## Rh3Al2In (space group P4/mmm)
DFT-PBEsol results
ρ(300 K): 6.1 μΩ cm

## ZrOs (space group R-3m, rhombohedral)
DFT (LDA) results
volume: 16.7 Å³/atom
observed: ZrOs (Pm-3m): volume = 17.37 Å³/atom (diffraction)

## hexagonal GaS, +2.4% [1-100]/[0001] shear strain
r²SCAN+D3(BJ) results
elastic strain energy: 0.364 meV atom⁻¹
shearing stress (τ): 0.221 GPa

## Rb2K2HgP2 (space group R-3m, rhombohedral)
DFT-PBEsol results
Debye temperature derived from elastic moduli: 154.4 K

## TiHfCN (space group I-4m2)
mBEEF results
DOS within ~0.2 eV of E_F: 0.283 states/eV per atom

## WRuCoPt (space group Pmmm, orthorhombic), at the lattice parameters of WRuCoNi
DFT-PBEsol results
DOS within ~0.2 eV of E_F: 0.781 states/eV per atom
mean magnitude of the group velocity on the Fermi surface: 3.304 10⁵ m/s
maximum local spin moment: 0.000 Bohr magnetons

## CaO
DFT-PBEsol results
static ε_r: 15.4
observed: static permittivity = 11.1 (infrared dielectric response)

## ordered RbLiTe0.5Se0.5 (space group Imma, orthorhombic)
mBEEF results
formation energy from the elements: -1.27 eV atom⁻¹

## Co2HfSi2 (space group I4/mmm, tetragonal), +3% biaxial (100) strain at constant perpendicular cell length
DFT-PBEsol results
electron-phonon coupling strength λ: 0.245
electronic mean free path at T = 300 K: 8.442 nm

## Sc2SeS (space group R3m)
DFT-PBEsol results
formation energy from the elements: -1.77 eV atom⁻¹

## RuAl (space group P2/m)
DFT-r2SCAN results
average Ru-site bond length (12 nearest neighbors): 2.705 angstrom

## Nb2Cu (space group P21/m, monoclinic)
DFT-PBEsol results
remark: without LO-TO splitting
top zone-centre optical mode: 235 cm^-1

## Ta3Ru4Cu (space group Pmmm), +3% uniaxial strain along [001]
DFT-r2SCAN results
remark: without LO-TO splitting
top zone-centre optical mode: 229 cm^-1

## Zr2ZnGa3 (space group R-3m)
DFT-HSE06 results
computed band-gap energy: 0.00 eV

## CuInSiS4 (space group I-4, tetragonal), under biaxial strain of -0.5% in the (001) plane
DFT-r2SCAN results
volume: 21.7 Å³/atom

## Bi3InS6 (space group R3m, rhombohedral), +4.5% biaxial (0001) strain at constant perpendicular cell length
r²SCAN+D3(BJ) results
computed E_g (direct): 1.072 eV

## ordered Mg0.5Hg0.5Te (space group P-4m2, tetragonal), under biaxial strain of +1% in the (001) plane
DFT-r2SCAN results
volume: 34.8 Å³/atom

## B4 MgSe, under biaxial strain of +1% in the (0001) plane
DFT-r2SCAN results
lattice constant a: 4.265 angstrom
c: 6.751 angstrom
mass density: 3.226 g cm⁻³
nearest-neighbor distance averaged over all atoms: 2.584 angstrom
shortest Se nearest-neighbour distance: 2.584 angstrom
maximum first-shell Se–neighbour separation r_max: 2.586 angstrom
observed: unstrained MgSe (hexagonal, P63mc): a = 4.145, c = 6.723 Å; unstrained MgSe (rock salt, Fm-3m): density = 4.21 g/cm³

## TiMo3C2N2 (space group I4/mmm, tetragonal)
r²SCAN+SOC results
DOS within ~0.2 eV of E_F: 0.585 states/eV per atom

## Hf2ZrTe5Se (space group Cm, monoclinic)
rVV10 results
computed band-gap energy: 0.00 eV

## Mg2Ge2P3As (space group C2)
HISS results
volume: 22.3 Å³/atom

## ordered Mg0.4Cd0.6S (space group R3m, rhombohedral), at p = 0.5 GPa
DFT-HSE06 results
computed band-gap energy: 2.74 eV

## Al3PAs2 (space group P3m1), at 6 GPa
DFT (LDA) results
computed E_g (direct): 2.387 eV

## Zr4ZnGa (space group I422, tetragonal)
DFT-HSE06 results
volume: 20.2 Å³/atom